DFT results

| crystal | symmetry | measured | method | remark | result |
|---|---|---|---|---|---|
| Be2ZnCdTe4 | Pm | - | r2SCAN+D3(BJ)-ATM | without LO-TO splitting | maximum zone-center phonon frequency (no LO-TO splitting) 480 cm^-1 |
| NbW3Si8 | Pmmm | - | r2SCAN meta-GGA | - | V/N 13.7 Å³/atom |
| orthorhombic InS | - | highest zone-centre phonon = 317.6 cm⁻¹ (single crystal, 300 K, Raman scattering) | PET-OMAD-S (machine-learned potential) | without LO-TO splitting | maximum zone-center phonon frequency (no LO-TO splitting) 314 cm^-1 |
| InZn2 | C2/m | - | HSE06 hybrid DFT | - | softest optical mode frequency at q = 0 (negative if unstable) 37.99 cm^-1 |